Q: What does r2SCAN meta-GGA give for Pd5Ti3 (P4/mmm) (+0.8% (110) biaxial strain)?
A: The density of electronic states g(E) within roughly 0.2 eV on either side of the Fermi level is 0.638 states/eV per atom, the E_strained − E_unstrained is 1.904 meV atom⁻¹ and the mean biaxial stress (tension positive) is 2.381 GPa.

Task: estimate the HISS result for As2Cr3O2Sr2 (I-4m2).
Answer: density of electronic states g(E) within roughly 0.2 eV on either side of the Fermi level 0.227 states/eV per atom, spin polarisation in the vicinity of the Fermi level 32.58 % and highest spin moment of any atom 3.807 Bohr magnetons
When As2Cr3O2Sr2 (I4/mmm) is measured, the ordered moment is 3.34 μB (for Cr, neutron powder diffraction).